Calculated properties

compound, space group, system, theory, remark, result, lab value
Sc2Fe2RuAl, Cmcm, -, r²SCAN, -, mean formation energy of a set of vacancies 2.29 eV, -
VFe3Co4, R-3m, -, r²SCAN, -, mean formation energy of a set of vacancies 2.06 eV, -
Hf11WN16, P2, no spin, r2SCANh, -, calculated bandgap energy 0.48 eV, -
YB3C3, P6_322, -, HSE, -, calculated bandgap energy 0.00 eV, -
BaRh8Ga6Bi2, Immm, -, r²SCAN, -, bulk elastic modulus 87 GPa, -
TiTa2N4, C2/m, -, r²SCAN, -, formation enthalpy -1.39 eV atom⁻¹, -
BaCuGa, I41md, (112) surface, r²SCAN, -, specific surface energy 0.56 J m⁻², -
Fe14Ni5Ge10(010), Amm2, slab: large, r²SCAN, -, r²SCAN ΔE_ads(H) -0.60 eV; r²SCAN ΔE_ads(S) -1.70 eV; r2SCAN-calculated ΔΔE_ads(H − S) 1.11 eV, -
RbSc2Hf4B10O2, P-6m2, -, r²SCAN, -, net magnetization 0.00 μB per atom, -
ScMoO4, Pbcn, -, r2SCAN+U, -, modulus of elasticity in shear 85 GPa; Young's modulus 221 GPa, -
Y5Bi2Te4, R-3m, -, r2SCAN+rVV10, -, net magnetization 0.00 μB per atom, -
BaSc8Zr31, P-6m2, -, r²SCAN, -, calculated bandgap energy 0.00 eV, -
ordered In0.5Ga0.5Te0.5Se0.5, Pnma, -, r²SCAN, -, mean atomic volume 31.7 A^3/atom, -
aluminium arsenide, Pbam, -, r2SCAN+rVV10, -, formation enthalpy -0.56 eV atom⁻¹, "AlAs (cubic, F-43m): formation enthalpy -116.3 kJ/mol (298 K)"
Ba2LaBO5, I4/mcm, (111) surface, r²SCAN, -, specific surface energy 0.35 J m⁻², -
Cs2HgSnS4, P-1, -, r2SCAN+rVV10, -, formation enthalpy -0.87 eV atom⁻¹, -
LiPrSi2O6, C2/c, -, r²SCAN, 4f moments left out, net magnetization 0.00 μB per atom, -
Hf2ZrSi2(111), P4/mbm, -, r²SCAN, -, specific surface energy 2.14 J m⁻², -
Hf5In3N3, R3m, -, r²SCAN, -, density 11.62 g cm⁻³; ΔE vs. competing phases 33 meV atom⁻¹; cohesive energy 6.00 eV atom⁻¹; N(EF) 0.36 per eV per atom, -
CsSnTe2, C2/m, -, r2SCAN+rVV10, -, density 4.92 g cm⁻³; cohesive energy 3.02 eV atom⁻¹, -
Hf3TeSe, P4/mmm, -, r2SCAN+rVV10, -, net magnetization 0.00 μB per atom, -
BaCu4Se3, Cmcm, -, r²SCAN, -, bulk elastic modulus 60 GPa, -
K31Ga11Te12, P3, "neutral Te monovacancy, Te-rich conditions", r²SCAN, -, ΔEf 3.97 eV, -
SrBi2O6, P-31m, -, HSE06+D3, -, mean atomic volume 15.4 A^3/atom, volume 15.77 Å³/atom (diffraction)